r2SCAN+rVV10 run on Li24B3As3(PO4)8 (space group P321) finished: energy of formation = -2.32 eV per atom
r2SCAN+U run on V2ThCaO8 (space group C2/c) finished: energy of formation = -3.15 eV per atom
r²SCAN run on AlTaO4 (space group Cmmm) finished: energy of formation = -3.15 eV per atom
r²SCAN run on Sc5C2S3 (space group R-3m) finished: energy of formation = -1.67 eV per atom
r2SCAN+U run on MoLuO4 (space group C2/c) finished: energy of formation = -2.88 eV per atom
r²SCAN run on CsTaF6 (space group R-3) finished: energy of formation = -3.54 eV per atom
r²SCAN run on CuAs2 (space group Pnnm) finished: energy of formation = 0.09 eV per atom
r²SCAN run on NiS (space group P42/mmc), no spin finished: energy of formation = -0.45 eV per atom [measured: NiS (millerite, R3m): formation enthalpy -82 kJ/mol (298.15 K)]
HSE06+D3 run on CuHgTeBr (space group Pmma) finished: energy of formation = -0.29 eV per atom
r²SCAN run on MnP-type iridium monosilicide (space group Pnma) finished: energy of formation = -0.73 eV per atom [measured: formation enthalpy -127.6 kJ/mol (powder, high-temperature mixing calorimetry)]
r2SCAN+U run on NiLa2O4 (space group Immm) finished: energy of formation = -2.96 eV per atom
r²SCAN run on zirconium monoarsenide (space group Fm-3m) finished: energy of formation = -1.27 eV per atom
r²SCAN run on Mo3VO11F (space group Pc) finished: energy of formation = -2.21 eV per atom
r2SCAN+rVV10 run on BeSiS3 (space group I-42d) finished: energy of formation = -0.91 eV per atom
r²SCAN run on GaPd2NiTe2 (space group P63/mmc) finished: energy of formation = -0.39 eV per atom
r²SCAN run on Ti4C2ON (space group R-3m) finished: energy of formation = -1.72 eV per atom
r²SCAN run on Ti2PbBaO6 (space group I4mm) finished: energy of formation = -2.98 eV per atom
HSE06 run on Bi3Au3La3As (space group R3c) finished: energy of formation = -0.96 eV per atom
r²SCAN run on Zr3TiSbTe3 (space group P-6m2) finished: energy of formation = -0.87 eV per atom
r²SCAN run on InNb2N (space group P63/mmc) finished: energy of formation = -0.67 eV per atom
vdW-DF-cx run on PtSeS (space group R3m) finished: energy of formation = -0.36 eV per atom
r²SCAN run on ScSbS3 (space group P21/m) finished: energy of formation = -1.21 eV per atom
PBE0 run on Ti3ZrCa4Si4O20 (space group P-1) finished: energy of formation = -3.22 eV per atom
r2SCAN+rVV10 run on Rb3As9P2 (space group Pbcn) finished: energy of formation = -0.32 eV per atom